First-principles data

When D022 VAl₃ is calculated with r2SCAN0, the spin moment of V is 0.00 μB. When A15 V₃Ga (Pm3̄n) is calculated with r2SCANh, the spin moment of V is 1.64 μB. When Rh2VSn (I4/mmm) is calculated with hybrid DFT (HSE06), the spin moment of V is 2.03 μB. We ran MS2 on V₂CAs MAX phase and found that its spin moment of V is 0.00 μB. When NaV2O5 (Pmmn) is calculated with PBE+D3, the spin moment of V is 0.30 μB. We ran DFT (r2SCAN) on Ru₂VGe (Fm3̄m) and found that its spin moment of V is 1.04 μB. We ran rVV10 on MoPt2-type VPt2 (Immm) and found that its spin moment of V is 0.00 μB. When BaV₆O₁₁ (P6₃/mmc) is calculated with r2SCAN+D4, the spin moment of V is 1.36 μB. When KV₄O₁₀ (Cmcm) is calculated with DFT (r2SCAN), the spin moment of V is 0.24 μB. When 1T-VSe₂ is calculated with hybrid DFT (HSE06), the spin moment of V is 1.30 μB. Experimentally, VMoO5 (P4/n) has an ordered moment of 0.41 μB (for V, 2 K, neutron powder diffraction). We ran r2SCANh on VMoO₅ (P4/n) and found that its spin moment of V is 0.66 μB. We ran vdW-DF2 on calcite-type VBO₃ (R3̄c) and found that its spin moment of V is 1.61 μB.